Computed values

When GdScO3 (Pnma) is measured, the volume is 12.47 Å³/atom (diffraction). At the MACE-MPA-0 (machine-learned potential) level, GdScO3 [P3m1] shows an atomic volume of 13.0 Å3/atom. According to PBE, GePt4Si3 [#160] has an atomic volume of 15.6 Å3/atom. According to SCAN, Pb2STe [#123] has an atomic volume of 30.6 Å3/atom. According to PET-OMat-S (machine-learned potential), cubic perovskite CsCdF3 [Pm-3m] (+3% biaxial strain in the (111) plane) has an atomic volume of 19.6 Å3/atom.